DFT results

HSE06 hybrid DFT run on orthorhombic TlOCl (space group Pmmn, #59) finished: calculated band gap = 1.86 eV
DFT (PBE) run on CsNbCl3 (space group P63/mmc) finished: density = 3.75 g/cm³, energy above competing phases = 170 meV/atom, cohesive energy = 3.83 eV/atom
r2SCAN+U run on monoclinic LiMnPO5 (space group C2, #5) finished: energy of formation = -2.23 eV/atom
r2SCAN+rVV10 run on orthorhombic BaO2·2H2O (space group Cmm2, #35) finished: volume = 9.8 Å³/atom
HSE06 hybrid DFT run on rhombohedral RaBaF4 (space group R-3m, #166) finished: calculated band gap = 8.25 eV
r2SCAN meta-GGA run on monoclinic K2Mn3S4 (space group P2/c, #13) finished: volume = 23.5 Å³/atom
r2SCAN meta-GGA run on CsCl-type HfIr, non-spin-polarized finished: density = 17.64 g/cm³, cohesive energy = 7.67 eV/atom, states at Fermi level = 0.836 per eV per atom
r2SCAN+rVV10 run on trigonal YIrI (space group P-3m1, #164) finished: energy above competing phases = 8 meV/atom, states at Fermi level = 0.35 per eV per atom
r2SCAN meta-GGA run on hexagonal Ba2AuAlSi2 (space group P-6m2, #187) finished: energy of formation = -0.56 eV/atom
r2SCAN meta-GGA run on cubic perovskite BaRuO3 finished: density = 7.35 g/cm³, energy above competing phases = 31 meV/atom, cohesive energy = 5.39 eV/atom, states at Fermi level = 0.25 per eV per atom
r2SCAN meta-GGA run on hexagonal Sr2Be3O5 (space group P-6, #174), non-spin-polarized finished: shear modulus = 67 GPa, Young's modulus = 170 GPa
r2SCAN meta-GGA run on orthorhombic CaIrAs (space group Pmc21, #26) finished: energy of formation = -0.86 eV/atom
evGW0 run on rhombohedral BaSrPI (space group R3m, #160) finished: calculated band gap = 2.82 eV
r2SCAN+U run on monoclinic KNaV2O6 (space group C2/c, #15) finished: density = 2.63 g/cm³
r2SCAN+rVV10 run on orthorhombic MgCd2MnTe4 (space group Pmn21, #31), species: O2 finished: energy given off on taking up O2 = 8.23 eV per molecule, mass that the first step takes up as O2 = 2.0 %
GW (G₀W₀@r2SCAN) run on trigonal BaCd2P2 (space group P-3m1, #164), start: r²SCAN finished: calculated band gap = 1.54 eV; vs experimental value: band gap = 1.51 eV (extrapolated with Varshni's formula, for 0 K, by photoluminescence)
r2SCAN+U run on monoclinic Co2F5 (space group C2/c, #15) finished: net moment = 0.00 μB/atom
r2SCAN meta-GGA run on orthorhombic SrPt5Si3 (space group Cmcm, #63) finished: calculated band gap = 0.00 eV
r2SCAN+U run on LiMnCrO4 (space group P2/m) finished: volume = 9.9 Å³/atom
PBEsol+DMFT at 600 K, paramagnetic run on tetragonal Sr2FeOsO6, double counting: following, kelvin: 600 finished: paramagnet's largest lasting local moment along one axis by DMFT = 4.6 μB, largest instantaneous local moment along one axis by DMFT = 4.67 μB
DFT (PBE) run on InAlO3 (space group R3c) finished: net moment = 0.00 μB/atom
G₀W₀@r2SCAN run on tetragonal LiBO2 (space group P41212, #92) finished: calculated excess of the least direct gap over the band gap by G0W0, before the exciton = 0.18 eV
a Pourbaix diagram (r2SCAN+D4, with tabulated energies of ions and oxides) run on orthorhombic Sb2Se3 (space group Pnma) finished: largest share of its atoms other than O and H that dissolve or leave as gas at pH 7 from −0.7 to 0.7 V = 100 %, volume of the solids with oxygen that it turns into where it is least stable at pH 7 from −0.7 to 0.7 V, over its own = 0.0, largest driving force to decompose in water at pH 7 from −0.7 to 0.7 V = 1.10 eV per atom
HSE06 hybrid DFT run on trigonal Cs2Au2Bi (space group P-3m1, #164) finished: calculated least direct gap = 1.87 eV
r2SCAN meta-GGA run on cubic Sr2PdAs (space group Fm-3m, #225) finished: density = 5.66 g/cm³, energy above competing phases = 220 meV/atom, cohesive energy = 3.50 eV/atom, states at Fermi level = 0.27 per eV per atom
r2SCAN meta-GGA run on Mn3Fe4P (space group Im-3m) finished: volume = 11.4 Å³/atom
r2SCAN meta-GGA run on orthorhombic ScCoGe (space group Pnma, #62) finished: energy of formation = -0.69 eV/atom
r2SCAN meta-GGA run on hexagonal V3B4C (space group P63/mmc, #194) finished: volume = 8.1 Å³/atom
r2SCAN meta-GGA run on tetragonal Ba2Sr2Fe4O11 (space group P4/mmm, #123) finished: net moment = 0.00 μB/atom
r2SCAN+rVV10 run on tetragonal BaCoN (space group P4/mmm, #123) finished: bulk modulus = 84 GPa
r2SCAN meta-GGA run on rhombohedral BaSn(BO3)2 (space group R-3, #148) finished: calculated band gap = 4.57 eV
r2SCAN+U run on triclinic Mn2TiRuO6 (space group P-1, #2) finished: volume = 10.9 Å³/atom